First-principles data

[DFT-PBE] monoclinic Lu₄Ta₂O₁₁ (C2): D_calc = 9.88 g/cm3, E_coh = 7.21 eV atom⁻¹
[DFT (r2SCAN)] orthorhombic WIrBeB₃ (Pmn2₁), spin-unpolarized: D_calc = 12.01 g/cm3, E_coh = 6.51 eV atom⁻¹, DOS(E_F) = 0.18 per eV per atom
[DFT (r2SCAN)] tetragonal YRu₂P₂ (I4/mmm): G = 107.3 GPa, E = 266 GPa
[rev-vdW-DF2] orthorhombic SiS (Pnma): cell volume per atom = 18 Å³/atom
[DFT (r2SCAN)] monoclinic Sr₂InSbO₆ (P2₁/c): D_calc = 6.30 g/cm3, energy relative to competing phases = -57 meV atom⁻¹, E_coh = 4.98 eV atom⁻¹ [experiment: Sr2InSbO6 (cubic, Fm-3m): density = 6.34 g/cm³]
[DFT (r2SCAN)] alpha-Pb₃V₂O₈ (C2): cell volume per atom = 15 Å³/atom [experiment: Pb3V2O8 (R-3m): volume = 16.27 Å³/atom (diffraction)]
[DFT (r2SCAN)] orthorhombic LaNi₆Si₂ (Cmcm): ΔH_f = -0.4 eV atom⁻¹
[an optimally tuned hybrid (PBE-based)] NaMgP (P-43m): computed direct–fundamental bandgap difference (optimally tuned hybrid functional) = 0.00 eV, tuned amount of Fock exchange in the short range = 29.6 %, Wannier spread Ω of the orbital used for tuning = 2.88 Å²
[DFT (r2SCAN)] Ba4ScWReO12 (R3m): cell volume per atom = 14 Å³/atom
[DFT (r2SCAN)] orthorhombic LaMnO₃ (Imma): ΔH_f = -3.0 eV atom⁻¹ [experiment: LaMnO3 (Pnma): formation enthalpy = -1425 kJ/mol (298.15 K, experimental standard enthalpy)]
[hybrid DFT (HSE06)] orthorhombic Cs₃Lu₇Se₁₂ (Pnnm): computed E_g (direct) = 2.23 eV
[DFT-PBE] orthorhombic Ca₂Pb (Pnma): D_calc = 4.81 g/cm3, energy relative to competing phases = -78 meV atom⁻¹, E_coh = 2.81 eV atom⁻¹, DOS(E_F) = 0.046 per eV per atom
[hybrid DFT (HSE06)] monoclinic Cu₂SnTe₃ (Cc): ΔH_f = -0.3 eV atom⁻¹ [experiment: Cu2SnTe3 (phase not stated): formation enthalpy = -118.7 kJ/mol (298 K, EMF)]
[DFT (r2SCAN)] monoclinic BaSc₂OF₆ (Pm): G = 41 GPa, E = 109 GPa
[DFT (r2SCAN)] rhombohedral Ni₄As₃Se₅ (R3): D_calc = 6.97 g/cm3, energy relative to competing phases = 21 meV atom⁻¹, E_coh = 3.62 eV atom⁻¹, DOS(E_F) = 0.40 per eV per atom
[a study of an altermagnet's splitting in HSE06 (with r2SCAN's k-mesh correction)] orthorhombic ordered Mn₂OI₁.₅Br₀.₅ (Amm2) (remark: from a coarse k-mesh): average altermagnetic splitting ⟨ΔE⟩ from HSE06 = 0.300 eV
[hybrid DFT (HSE06)] orthorhombic La₄BiO₄Cl (Cmmm): computed E_g (direct) = 2.63 eV
[r2SCAN+U] α-Hg2MoO4 (C2/c): cell volume per atom = 16 Å³/atom
[DFT (r2SCAN)] triclinic NbPdP₈ (P1̄): magnetic moment = 0.0 μB per atom
[PET-OMAD, quasi-harmonic to first order (on a structure that the potential relaxed and DFT didn't)] hexagonal TiVB₄ (P6/mmm): mean linear thermal expansivity at 300 K calculated with a machine-learned force field (MLFF) = 7.0 ppm/K, MLIP-predicted mean CLTE, 300 K to 1000 K = 9.5 ppm/K, Grüneisen γ (300 K, ML potential) = 1.57, axial thermal expansivity along a at T = 300 K using a machine-learned force field = 5.6 ppm/K, α_b (300 K, MLIP) = 5.6 ppm/K, MLIP-predicted c-axis CTE at 300 K = 9.6 ppm/K
[DFT (r2SCAN)] hexagonal NaRh₆SiP₃ (P6̄m2): magnetic moment = 0.0 μB per atom
[DFT-PBE] monoclinic KNaMgTe₂ (C2/m): magnetic moment = 0.0 μB per atom
[DFT (r2SCAN)] cubic Eu₆Sn₂NF (Fm3̄m): cell volume per atom = 26 Å³/atom
[hybrid DFT (HSE06)] hexagonal BaBeTiO₄ (P6₃): computed energy band gap = 5.9 eV
[DFT-PBE] hexagonal Sc₃Ni₂Si₄ (P6̄2m): cell volume per atom = 16 Å³/atom
[r2SCAN+U] monoclinic Fe₃O₄ (C2/m): D_calc = 5.11 g/cm3, energy relative to competing phases = 77 meV atom⁻¹ [experiment: Fe3O4 (Fd-3m): density = 5.18 g/cm³ (298 K)]
[the learned potential PET-OMATPES, at its own relaxed structure and not DFT's] K2Fe5O10 (R3): volume V after geometry optimisation with a machine-learned force field = 11.58 Å³/atom, formation energy from a machine learning potential at its own optimized geometries = -1.455 eV atom⁻¹, MLIP energy above competing phases (MLIP-relaxed structures) = 123 meV atom⁻¹
[r2SCAN+U+rVV10] monoclinic Fe₅Cl₁₂ (P2/m): magnetic moment = 0.0 μB per atom
[r2SCAN+D4] tetragonal CuCO₂F (I4̄2m): cell volume per atom = 14 Å³/atom
[DFT (r2SCAN)] NiP3 (Im-3): computed energy band gap = 0.0 eV
[r2SCAN+rVV10] trigonal Cr₃SeCl₇ (P3m1) (remark: the magnetic order is undecided): largest local moment = 2.77 μB, magnetization = 0.43 T, ferromagnetic stabilization energy relative to the lowest competing magnetic order = 0.0 meV per magnetic atom
[r2SCANh] tetragonal Pb₂YF₇ (I4): magnetic moment = 0.0 μB per atom